Simulation summary

formula	symmetry	method	remark	V/N [Å³/atom]	experiment
BaAgVTe₃	P2₁/m, monoclinic	PET-OMat-S (machine-learned potential)	-	29.6	-
Sr₂AsCl	R3̄m, rhombohedral	HSE06	-	31.6	-
CoNiAg₁₄	Cmmm, orthorhombic	PET-OMat-S (machine-learned potential)	-	17.0	-
TaW₂Mo₅	I4/mmm, tetragonal	PET-OMAD-S (machine-learned potential)	-	15.7	-
PdSeI₂	P1̄, triclinic	PBEsol	-	28.2	-
CuBC4N4	P-43m	r2SCAN	-	15.6	-
La₃CoAl₃Si₂	P6̄2m, hexagonal	PBEsol	-	20.8	-
Sr₃PdP₄	Immm, orthorhombic	r2SCAN	-	24.6	-
CaP₂	P2₁/m, monoclinic	MACE-MPA-0 (machine-learned potential)	-	20.6	-
TaNb3Se8	P-3m1	HSE06+D3(BJ)	-	20.0	-
Y₃NiLi₂Al₃	P6̄2m, hexagonal	PBEsol	-	19.7	-
RhCo₂Pt	I4̄m2, tetragonal	r²SCAN+rVV10	-	12.9	-
Sr₄MnRe₃Si₄	I4̄2m, tetragonal	HSE06	not the ground state	24.4	-
Ba2CaWO6	Fm-3m	PBEsol	-	14.6	Ba2CaWO6 (I4/m): volume 14.81 Å³/atom (diffraction)
TaV₅	P2/m, monoclinic	PBEsol+SOC	-	13.8	-
NbNi₃	P6₃/mmc, hexagonal	SevenNet-l3i5 (machine-learned potential)	-	12.4	NbNi3 (Pmmn): volume 12.44 Å³/atom (diffraction)